Computed values

Formula & Symmetry & Case & Method & Remark & Atomic volume [Å3/atom] & observed \\
\hline
manganese oxide MnO & No. 166 & -2.4% isotropic strain within the (0001) plane & MACE-MPA-0 (machine-learned potential) & - & 11.3 & unstrained MnO (Fm-3m): volume = 10.97 Å³/atom (diffraction) \\
Fe2V2O7 & C2/c & - & PBEsol & - & 13.2 & - \\
intermetallic Ti2Cu3Ru & No. 65 & - & BEEF-vdW & - & 13.9 & - \\
CsCl-type InTe & - & - & LDA & - & 26.6 & InTe (Fm-3m): volume = 29.22 Å³/atom (diffraction) \\
MgLaZn2In & C2 & - & MACE-MPA-0 (machine-learned potential) & - & 23.0 & - \\
AgTiSnS4 & Imma & - & PET-OMAD-S (machine-learned potential) & - & 20.6 & - \\
GdVO4 & I41/amd & - & PBEsol & - & 13.6 & volume = 13.63 Å³/atom (diffraction) \\
manganese nickel arsenide Mn6NiAs2 & No. 189 & - & SevenNet-l3i5 (machine-learned potential) & - & 13.6 & - \\
Al2Zr2Se3S3 & No. 6 & - & HSE06 & - & 21.3 & - \\
manganese cobalt tin silicide Mn4Co8Sn3Si & No. 166 & - & PET-OMat-S (machine-learned potential) & - & 12.9 & - \\
Cd3Be2Se4Te & No. 44 & - & PBEsol & - & 23.8 & - \\
barium palladium antimonide BaPdSb2 & No. 63 & - & PBEsol & - & 27.4 & - \\
tantalum nickel silicide TaNiSi & No. 62 & - & r2SCAN & - & 13.3 & - \\
intermetallic Ba5Ga5Sn & No. 187 & +2.4% isotropic strain within the (0001) plane & PET-OMat-S (machine-learned potential) & - & 33.1 & - \\
V5S4Se6 & No. 156 & uniaxial strain ε = -2.4% along [1-100] & r2SCAN+D3(BJ) & - & 18.3 & - \\
zirconium aluminum sulfide Zr3AlS & No. 63 & - & PBEsol & - & 19.6 & - \\
RbFeSe2 & C2/c & - & SevenNet-0 (machine-learned potential) & - & 30.7 & - \\
calcium copper fluoride Ca2CuF8 & No. 12 & - & SevenNet-l3i5 (machine-learned potential) & - & 13.6 & - \\
intermetallic Pt3NiZn & No. 63 & AFM stacking of FM (001) layers & PBEsol & - & 13.7 & - \\
intermetallic CoCu7 & No. 225 & - & MS1 & not the ground state; doubtful & 11.4 & - \\
RbCrTeO6 & No. 149 & - & PBEsol & - & 15.7 & - \\
Cs2CrClBr5 & No. 107 & -2.4% isotropic strain within the (001) plane & SOGGA & - & 30.6 & - \\
SrPtGa2Si & I4mm & at 2.5 GPa & PET-MAD-S 1.6 (machine-learned potential) & - & 19.2 & - \\
intermetallic TiCo4Al3 & No. 123 & -1.2% isotropic strain within the (110) plane & PBEsol & - & 11.4 & - \\